According to r2SCAN+rVV10, LaPuNI2Br (C2/m) has a volume of 30.6 Å³ per atom.
According to r2SCAN+rVV10, C$_6$H$_7$NO$_3$S (P2$_1$/c, no. 14) has a volume of 9.2 Å³ per atom. In experiments on it, the volume is 9.46 Å³/atom (120 K, diffraction).
According to r2SCAN+rVV10, NaZrBr$_4$ (P2/m, no. 10) has a volume of 29.0 Å³ per atom.
At the DFT-r2SCAN level, PdPt$_2$As (Cmcm, no. 63) shows a volume of 16.1 Å³ per atom.